First-principles data

LaGa2 (space group P6/mmm, #191), spin-orbit: if heavy / r2SCAN meta-GGA / r2SCAN electron-phonon resistivity at 300 K in the lowest-resistivity direction, including any SOC correction 44.17 micro-ohm cm / ratio of worst-direction to best-direction resistivity in r2SCAN, after any SOC correction 2.08 / phonon contribution to the electrical resistivity at 77 K (Ziman formula) 11.31 micro-ohm cm / r2SCAN phonon-limited temperature coefficient of resistivity α at 300 K with any correction for spin-orbit coupling 0.344 % per K / Drude relaxation time at 300 K (r2SCAN, with any spin-orbit correction) 6.2 fs / Drude plasma frequency from r2SCAN, SOC-corrected where applicable 3.84 eV
Zn2TiO4 (space group Imma, #74) / HSE06 hybrid DFT / theoretical VBM–CBM gap 3.2 eV [measured: Zn2TiO4 (cubic inverse spinel, Fd-3m): optical gap = 3.56 eV (direct Tauc plot, phase assigned within multiphase powder, diffuse reflectance Tauc plot)]
ordered MgSe0.5S0.5 (space group R-3m, #166) / r2SCAN, harmonic / lowest zone-center optical phonon frequency from r2SCAN (imaginary modes shown as negative) 137 1/cm / r2SCAN maximum zone-center phonon frequency without the nonanalytic correction 349 1/cm / lowest r2SCAN vibrational frequency among modes that double the unit cell (negative for an imaginary mode) 79 1/cm / softest unstable phonon frequency calculated with the r2SCAN functional (negative, or 0 if there is none) 0 1/cm / maximum phonon frequency (r2SCAN) 374 1/cm / r2SCAN phonon frequency averaged over all modes 195 1/cm
Sr4Fe3O10 (space group I4/mmm, #139), (001) face / r2SCAN meta-GGA / surface energy γ 0.6 J m⁻²
Sc2SiO5 (space group P-1, #2) / r2SCAN meta-GGA / cell volume per atom 12 Å^3/atom
BaSn2S5 (space group Pccn, #56) / HSE06 hybrid DFT / theoretical minimum direct energy gap 2.58 eV
ordered CuGa0.5Al0.5TeS (space group C2, #5) / AMSET without the carriers' screening of phonons (r2SCAN's bands fitted to HSE06's, with spin-orbit coupling) / n-type carrier mobility at 900 K computed with AMSET 89 cm²/(V s) / n-type PF_max at 900 K calculated with AMSET 13.2 μW/(cm K²) / AMSET-predicted Seebeck coefficient α at 900 K for 10¹⁹ cm⁻³ electron doping -278 uV/K / maximum figure of merit zT under electron doping at 900 K using an assumed lattice thermal conductivity 0.69 / AMSET-calculated n-type mobility at 900 K along the axis with the second-highest mobility 93 cm²/(V s) / inverse electron lifetime due to polar phonons in the impurity-free crystal at 900 K 66.3 per ps
Sr2Si3 (space group Cmcm, #63) / r2SCAN meta-GGA / degree of current spin polarization (negative when minority-spin dominated) 0.00 % / minimum plasma frequency over all directions 1.49 eV / intraband plasma frequency maximised over crystal directions 5.19 eV / resistivity–mean free path product 23.7 10⁻¹⁶ Ω m² / ρ × λ (best axis) 10.3 10⁻¹⁶ Ω m² / ρλ figure of merit along the least favorable axis 103.7 10⁻¹⁶ Ω m²
PrGaSi (space group Cmcm, #63) / r2SCAN meta-GGA (remark: 4f moments left out) / magnetization M 0.0 μB/atom
NaInS2 (space group R-3m, #166) / HSE06, with r2SCAN's spin-orbit correction / theoretical photodiode band gap 2.81 eV
In5S5Cl (space group P21/m, #11), (100) face / r2SCAN meta-GGA / surface energy γ 0.4 J m⁻²
As5Se8 (space group F-43m, #216) / r2SCAN+rVV10 / ρ_calc 4.99 g/cc / decomposition energy ΔE_d (compound minus competing phases) 92 meV per atom / cohesive energy 2.88 eV per atom / electronic DOS g(E_F) 0.28 per eV per atom
Sr5Ga6O14 (space group P21/c, #14) / HSE06, of the electrons alone, at long wavelengths / birefringence magnitude 0.010 / real part of the refractive index 1.764
Na3Cd11 (space group Immm, #71) / r2SCAN+rVV10 / shear modulus 9 GPa / E-modulus 25 GPa
monoclinic ThC2 / phonons alone in r2SCAN, at 300 K / electron MFP at 300 K from r²SCAN 11.2 nm
GdScO3 (space group Pnma, #62) / r2SCAN meta-GGA (remark: without scattering by spins) / r2SCAN-BTE κ_l ∥ a at 300 K 4.02 W/m·K / b-axis lattice thermal conductivity at 300 K from the Boltzmann transport equation with r2SCAN 3.59 W/m·K / lattice thermal conductivity κ_L in the c direction at 300 K from the phonon BTE with the r2SCAN functional 4.25 W/m·K / κ_L (avg., isotopically pure, 300 K, r2SCAN-BTE) 3.98 W/m·K / largest principal value of the r2SCAN BTE lattice thermal conductivity tensor at 300 K 4.25 W/m·K [measured: thermal conductivity = 3.5 W/(m K) (350 K, 3-omega)]